Calculated properties

[DFT-r2SCAN] Ge3 Sn1 Te4 (Cm, no. 8), biaxially strained by -0.5% in the (001) plane: lattice constant a = 7.797 Å, b-axis length = 4.237 Å, lattice constant c = 14.44 Å, density = 6.046 g/cm³, average nearest-neighbor distance ⟨dNN⟩ = 2.843 Å, minimum first-shell coordination distance d_min of Ge = 2.811 Å
[PBE+U] intermetallic EuZn₃Al₇ (R-3c, no. 167): lattice constant a = 8.211 Å, lattice constant c = 20.79 Å
[DFT-PBEsol] hafnium zirconium oxide (Hf₂Zr₃O₁₀) (I4/mmm, no. 139), biaxially strained by -1% in the (001) plane: lattice constant a = 3.534 Å, lattice constant c = 25.34 Å, density = 8.297 g/cm³, average nearest-neighbor distance ⟨dNN⟩ = 2.171 Å, minimum first-shell coordination distance d_min of Hf = 2.167 Å, longest Hf–neighbour distance in the first coordination sphere = 2.167 Å
[DFT-PBEsol] Ag5Ti2F13 (C2/m): lattice constant a = 11.23 Å, b-axis length = 5.734 Å, lattice constant c = 8.367 Å, density = 5.459 g/cm³, average nearest-neighbor distance ⟨dNN⟩ = 2.054 Å, β (conventional cell) = 95.32 deg
[PBE+U] samarium manganese nickel oxide (Sm₂MnNiO₆) (P2₁/c, no. 14): lattice constant a = 5.371 Å, b-axis length = 5.609 Å, lattice constant c = 9.354 Å, β (conventional cell) = 124.9 deg; vs experiment: a = 5.356, b = 5.539, c = 7.617 Å (monoclinic double perovskite, 300 K, powder XRD Rietveld, on the paper's own axes)
[DFT-PBEsol] Al5 As4 P1 (R3m, no. 160): lattice constant a = 3.987 Å, lattice constant c = 48.83 Å, density = 3.450 g/cm³, average nearest-neighbor distance ⟨dNN⟩ = 2.430 Å, minimum first-shell coordination distance d_min of As = 2.449 Å, longest As–neighbour distance in the first coordination sphere = 2.459 Å
[DFT-PBE] scandium tantalum niobium selenide (Sc₂TaNbSe₆) (R3, no. 146), under an applied pressure of 0.5 GPa: lattice constant a = 6.303 Å, lattice constant c = 19.52 Å, density = 6.212 g/cm³, average nearest-neighbor distance ⟨dNN⟩ = 2.652 Å, minimum first-shell coordination distance d_min of Sc = 2.660 Å, longest Sc–neighbour distance in the first coordination sphere = 2.692 Å
[DFT-PBEsol] NaCl-type scandium monobismuthide: lattice constant a = 5.941 Å, density = 8.044 g/cm³, average nearest-neighbor distance ⟨dNN⟩ = 2.970 Å; vs experiment: a = 5.95 Å (NaCl type)
[DFT-r2SCAN] tantalum tungsten nitride (TaW₂N₃) (R32, no. 155): lattice constant a = 5.008 Å, lattice constant c = 8.644 Å, density = 15.67 g/cm³, average nearest-neighbor distance ⟨dNN⟩ = 2.202 Å, minimum first-shell coordination distance d_min of N = 2.202 Å, longest N–neighbour distance in the first coordination sphere = 2.208 Å
[DFT-r2SCAN] Al2 Cd1 Ga2 Mg1 O8 (Imm2, no. 44): lattice constant a = 5.856 Å, b-axis length = 5.978 Å, lattice constant c = 8.393 Å, density = 5.178 g/cm³, average nearest-neighbor distance ⟨dNN⟩ = 1.951 Å, minimum first-shell coordination distance d_min of O = 1.903 Å
[DFT-PBE] ScAlO3 (Cm), +1% biaxial strain in the (100) plane: lattice constant a = 12.53 Å, b-axis length = 3.172 Å, lattice constant c = 6.022 Å, density = 3.441 g/cm³, average nearest-neighbor distance ⟨dNN⟩ = 1.881 Å, minimum first-shell coordination distance d_min of O = 1.830 Å; vs experiment: unstrained ScAlO3 (perovskite, Pnma): density = 4.28 g/cm³
[DFT-PBEsol] intermetallic GaAl₂ (C2/c, no. 15) (remark: doubtful: the k-mesh, or the interpolation on it, may be too coarse): lattice constant a = 4.996 Å, b-axis length = 8.691 Å, lattice constant c = 4.881 Å, average nearest-neighbor distance ⟨dNN⟩ = 2.823 Å, β (conventional cell) = 109.1 deg, minimum first-shell coordination distance d_min of Al = 2.819 Å
[DFT-PBEsol] intermetallic YNi₂Al₃ (P6/mmm, no. 191): lattice constant a = 8.937 Å, lattice constant c = 4.034 Å, density = 5.128 g/cm³, average nearest-neighbor distance ⟨dNN⟩ = 2.557 Å, minimum first-shell coordination distance d_min of Ni = 2.467 Å, longest Ni–neighbour distance in the first coordination sphere = 2.474 Å; vs experiment: a = 9.02, c = 4.07 Å (HoNi2.6Ga2.4 type)
[PBE+D3(BJ)] molybdenum vanadium sulfide (MoVS₄) (P-3m1, no. 164): lattice constant a = 3.144 Å, lattice constant c = 23.65 Å, density = 4.514 g/cm³, average nearest-neighbor distance ⟨dNN⟩ = 2.369 Å
[DFT-PBEsol] lithium tantalum oxide (Li₇TaO₆) (R3, no. 146), -0.75% uniaxial deformation along [1-100]: lattice constant a = 5.504 Å, lattice constant c = 14.58 Å, density = 4.218 g/cm³, average nearest-neighbor distance ⟨dNN⟩ = 1.914 Å, minimum first-shell coordination distance d_min of Ta = 1.985 Å, longest Ta–neighbour distance in the first coordination sphere = 2.030 Å
[DFT-PBE] D022 tantalum trialuminide, -2% uniaxial deformation along [001]: lattice constant a = 3.875 Å, lattice constant c = 8.402 Å, density = 6.894 g/cm³, average nearest-neighbor distance ⟨dNN⟩ = 2.740 Å, minimum first-shell coordination distance d_min of Al = 2.740 Å, longest Al–neighbour distance in the first coordination sphere = 2.858 Å; vs experiment: unstrained TaAl3 (tI8, I4/mmm): a = 3.84 Å; unstrained TaAl3 (I4/mmm): density = 6.92 g/cm³ (X-ray density)
[DFT-PBEsol] Ga3AlO6 (Cm): lattice constant a = 12.15 Å, b-axis length = 3.006 Å, lattice constant c = 5.775 Å, density = 5.390 g/cm³, average nearest-neighbor distance ⟨dNN⟩ = 1.857 Å, β (conventional cell) = 104.0 deg
[DFT-PBEsol] WIr3O8 (R-3): lattice constant a = 6.933 Å, lattice constant c = 8.490 Å, density = 12.52 g/cm³, average nearest-neighbor distance ⟨dNN⟩ = 1.984 Å, minimum first-shell coordination distance d_min of W = 1.971 Å, longest W–neighbour distance in the first coordination sphere = 1.971 Å
[PBE+U] BaV2O6 (C222): lattice constant a = 8.599 Å, b-axis length = 12.95 Å, lattice constant c = 8.045 Å; vs experiment: a = 8.48, b = 12.61, c = 7.92 Å (synchrotron powder X-ray diffraction, on the paper's own axes)
[DFT-PBEsol] O6 Se2 Ti1 (P2₁/c, no. 14), biaxially strained by -0.8% in the (001) plane: lattice constant a = 4.728 Å, b-axis length = 8.291 Å, lattice constant c = 6.818 Å, density = 3.979 g/cm³, average nearest-neighbor distance ⟨dNN⟩ = 1.739 Å, minimum first-shell coordination distance d_min of O = 1.708 Å; vs experiment: O6 Se2 Ti1 (P21/c): a = 4.741, b = 8.255, c = 6.755 Å (crystal structure determination, on the paper's own axes)
[PBE+U] Sc2BiCoO6 (Cc): lattice constant a = 9.749 Å, b-axis length = 5.927 Å, lattice constant c = 9.769 Å, β (conventional cell) = 111.9 deg
[r2SCAN+D3(BJ)] TaW2MoS8 (P3m1): lattice constant a = 3.208 Å, lattice constant c = 24.62 Å, density = 6.819 g/cm³, average nearest-neighbor distance ⟨dNN⟩ = 2.419 Å, minimum first-shell coordination distance d_min of S = 2.409 Å, longest S–neighbour distance in the first coordination sphere = 2.440 Å
[DFT-PBE] As1 Ga1 In1 P1 (P3m1, no. 156), -1% uniaxial deformation along [0001]: lattice constant a = 4.137 Å, lattice constant c = 6.729 Å, density = 4.835 g/cm³, average nearest-neighbor distance ⟨dNN⟩ = 2.458 Å, minimum first-shell coordination distance d_min of In = 2.549 Å, longest In–neighbour distance in the first coordination sphere = 2.660 Å
[DFT-PBEsol] indium aluminum nitride (In₃AlN₄) (P3m1, no. 156): lattice constant a = 3.419 Å, lattice constant c = 11.17 Å, density = 6.276 g/cm³, average nearest-neighbor distance ⟨dNN⟩ = 2.048 Å